DFT results

ZrPo in P63/mmc, +0.5% uniaxial strain along [1-100] by PET-MAD-S 1.6 (machine-learned potential) (remark: without LO-TO splitting) => top optical phonon 166 cm-1
Ti4NbN4 in I4/m by r2SCAN+SOC => density of states within about 0.2 eV of the Fermi level 0.443 states/eV per atom
PTe in Cmcm by SCAN+rVV10 => density of states within about 0.2 eV of the Fermi level 0.441 states/eV per atom
post-aragonite calcium carbonate by PBEsol (remark: doubtful) => mean electron mass 1.88 m_e
K2Li4UO6 in P-3m1 by GAM => theoretical smallest direct gap 1.931 eV
Mg3MnO4 in Pmmm, +1.6% biaxial strain in the (010) plane, other dimensions held by PBEsol+DMFT => theoretical band gap 3.78 eV
Ga2AlB2N5 in R3m, at 3 GPa by r2SCAN => mean electron mass 0.42 m_e
PdGe3 in Pmmn by r2SCAN => density 7.691 g/cm³, mean distance to the nearest neighbour 2.580 Å, lattice constant a 3.220 Å, lattice constant b 5.383 Å, lattice constant c 8.081 Å, mean distance from the Ge site to its first shell of neighbours 2.849 Å
ReNiSn in P-43m by SCAN => density of states within about 0.4 eV of the Fermi level 0.875 states/eV per atom, spin polarisation near the Fermi level 14.51 %, largest spin moment on one atom 0.722 μB
Sc2OsPd in P4/mmm by HSE06 (remark: without LO-TO splitting) => top optical phonon 344 cm-1
SnS2, sheet, +3% biaxial strain in its plane by PBEsol+D3(BJ) => theoretical smallest direct gap 1.777 eV
tin(II) sulfide (SnS) in P21/m, +3% biaxial strain in the (010) plane by r2SCAN => theoretical smallest direct gap 1.386 eV; vs measured: unstrained SnS (orthorhombic layered Pmcn, Pnma): smallest direct gap = 1.29 eV (300 K, polarised photoluminescence)